Calculated properties

PET-OMat-S (machine-learned potential) gives NaSbSe2 in R-3m, No. 166 (+0.75% biaxial strain in the (11-20) plane) a cell volume per atom of 26.7 Å³ per atom.

PBEsol gives ordered CuIn0.5Ga0.5Se2 in I-4, No. 82 a cell volume per atom of 24.2 Å³ per atom.

PET-OMat-S (machine-learned potential) gives HfTi4Mn in P-1, No. 2 a cell volume per atom of 16.7 Å³ per atom.

HSE06 predicts that Ta4Nb3 in I4/mmm, No. 139 has a cell volume per atom of 18.0 Å³ per atom.

PBEsol gives ordered BaGa0.5Al0.5 in R3m, No. 160 a cell volume per atom of 38.4 Å³ per atom.

PET-MAD-S 1.6+D3(BJ) (machine-learned potential) gives BeZnS2 in Cm, No. 8 a cell volume per atom of 16.6 Å³ per atom.

r2SCAN+SOC gives YMgB4 in P6/mmm, No. 191 (1 + 1 superlattice) a cell volume per atom of 10.9 Å³ per atom.

PBEsol gives ordered CdS0.6Te0.4 in I-4m2, No. 119 a cell volume per atom of 28.2 Å³ per atom.

optB88-vdW predicts that TiNb4 in C2/m, No. 12 has a cell volume per atom of 17.7 Å³ per atom.

HSE06 gives AgIn3As2S2 in P-4m2 a cell volume per atom of 26.6 Å³ per atom.

r2SCAN+rVV10 predicts that TiNi in P4/nmm has a cell volume per atom of 13.3 Å³ per atom. Experiment gives TiNi (P21/m) a volume of 13.70 Å³/atom (diffraction).

PBEsol gives SnSbAsO6 in P312 a cell volume per atom of 13.3 Å³ per atom.